Simulation summary

At the DFT-r2SCAN level, rocksalt-phase AlN, O on 6.25% of anion sites, compensating cation vacancies on 2.08% of cation sites (fully relaxed Al47N45O3 supercell) (remark: not checked against measurements) shows a unit-cell dimension a of 4.035 Å.
At the DFT (LDA) level, Al-substituted rutile TiO2 (16-f.u. supercell, 2 Al_Ti, 1 oxygen vacancy) (lowest arrangement found, (110) film at -1% biaxial strain, space group Fmm2, the ideal rutile cell's axes a ≤ b) (remark: not checked against measurements; the rutile cell can't hold a distortion that may lower it; for one orientation of the dopants) shows a length of lattice vector a of 4.528 Å, a unit-cell dimension b of 4.528 Å, a unit-cell edge length c of 2.883 Å, a cell volume divided by the number of formula units of 29.54 Å3 and a maximum angular distortion of the unit cell from 90° of 2.0 °.
In experiments on Li2AgPb (F-43m), a = 6.678 Å (diffraction). According to DFT-r2SCAN, Li2AgPb (F-43m) has a length of lattice vector a of 6.692 Å.
At the r2SCAN+rVV10 level, wurtzite GaN co-doped with Li (4.17% of cation sites) and Hf (8.33% of cation sites) (0 GPa, Ga42Hf4Li2N48 quasirandom supercell, single configuration) (remark: not checked against measurements) shows a unit-cell dimension a of 3.212 Å and a cell parameter c of 5.195 Å.